Simulation summary

A free-standing 2D crystal of ordered AlTe0.5Se0.5 was studied in DFT-PBEsol (remark: doubtful), where its valence band maximum below the vacuum level equals 5.2 eV.

Within DFT (LDA), the (100) surface of PdNiInSb [Pmn21] (7.3 Å film) (remark: doubtful: it includes the strain energy of another functional's geometry) is found to have a surface formation energy of 1.3 J m⁻².

Within PBE+D3, a neutral missing Bi atom (VBi) in a sheet of Bi2Se3 (35 atoms per supercell) (remark: doubtful: the moment doesn't fit the electron count, so bands are partly filled on this k-mesh) is found to have a cell spin magnetic moment of 1.883 μB and a largest local magnetic moment (spin contribution) of 0.224 μB.

O on the N site (ON) (site 3 of 4) in Sc4In3N7 [#12] (on 1 of 14 sublattice sites) was studied in DFT (r2SCAN), where its substitutional energy equals -2.3 eV.

Within DFT-PBE, the Fe2CoAg(110) surface [#47] (t_film = 8.6 Å) is found to have a net magnetic moment μ of 1.8 μ_B/atom.

A free-standing 2D crystal of Sb2Te3 [#166] (1L) was studied in PBE+D3(BJ), where its E_vac − E_CBM equals 4.1 eV.

the CsGaS2-mC16(001) surface (t_film = 8.3 Å) was studied in PBEsol+D3, where its valence band maximum below the vacuum level equals 5.0 eV.

Pb2SnS2Se [#5] was studied in HSEsol (remark: doubtful: the step to a band edge, which was taken from another method's bands, may not hold here), where its calculated E_gap equals 0.0 eV.

ordered Sr0.625Ca0.375 [#139] was studied in SevenNet-l3i5 (machine-learned potential), where its cell volume per atom equals 50 Å³/atom.

The (10-10) surface of wurtzite ZnS [P63mc] (13.1 Å film) was studied in DFT-PBEsol, where its E_vac − E_CBM equals 3.7 eV. When ZnS (zincblende, F-43m) is measured, the electron affinity is 3.9 eV.

Within DFT (r2SCAN), the (001) surface of GeSiO4 [P21/c] (9.4 Å film) is found to have a valence band maximum below the vacuum level of 7.4 eV.

M'-YTaO4 [P2/c] was studied in SevenNet-l3i5+D3(BJ) (machine-learned potential), where its cell volume per atom equals 12 Å³/atom. As measured, it has a volume of 12.22 Å³/atom (diffraction).